Calculated properties

According to DFT (r2SCAN), Nb2PdTe6 (space group C2/m, No. 12) has a calculated band gap of 0.0 eV.
At the hybrid DFT (HSE06) level, half-Heusler BiAuCa shows a calculated band gap of 0.0 eV.
According to hybrid DFT (HSE06), Al4PtCo2 (space group C2/m, No. 12) has a calculated band gap of 0.0 eV.
When bulk CdAs2 (I4122) is measured, the band gap is 0.99 eV (300 K, optical absorption). According to hybrid DFT (HSE06), the (001) surface of CdAs2 (space group P41212) (20.6 Å film) has a calculated band gap of 1.7 eV.
According to HSEsol, the (110) facet of Pd2Pt3 (space group I4/mmm, No. 139) (7.8 Å thick layer) has a calculated band gap of 0.0 eV.
According to DFT-PBEsol, Cu3Ag7 (space group Amm2, No. 38) has a calculated band gap of 0.0 eV.
According to HSE12, the (010) facet of In2CdCu2Se5 (space group Cm, No. 8) (6.2 Å thick layer) has a calculated band gap of 0.5 eV.
According to r2SCAN+SOC, the (110) surface of MgCu2In (space group Fm-3m) (4.4 Å film) has a calculated band gap of 0.0 eV.
At the HSEsol level, the (11-20) facet of IrNaRb2Cl6 (space group P-3m1, No. 164) (7.0 Å thick layer) shows a calculated band gap of 3.7 eV.
According to DFT (r2SCAN), a (11-20) film of Zr4CSb2As (about 7 Å thick, with P for the outermost Sb) has a calculated band gap of 0.0 eV.
According to MS-PBEl, the (110) facet of GaInLa2 (space group P4/mmm, No. 123) (10.7 Å thick layer) has a calculated band gap of 0.0 eV.
According to hybrid DFT (HSE06), Co8Ta (space group I4/mmm, No. 139) has a calculated band gap of 0.0 eV.